DFT results

When zinc-blende SnC [F-43m] is calculated with GW (G₀W₀@PBE), the computed E_gap is 1.35 eV.

In experiments on MoS1.5Se0.5 (alloy, P63/mmc), the optical gap is 1.79 eV (1 layer, photoluminescence). When monoclinic ordered MoS1.5Se0.5 [P2_1/m, monoclinic] is calculated with GFN1-xTB (tight binding) (remark: doubtful: it relaxed to a cell whose proportions differ from the given one's by over 8%), the computed E_gap is 1.04 eV.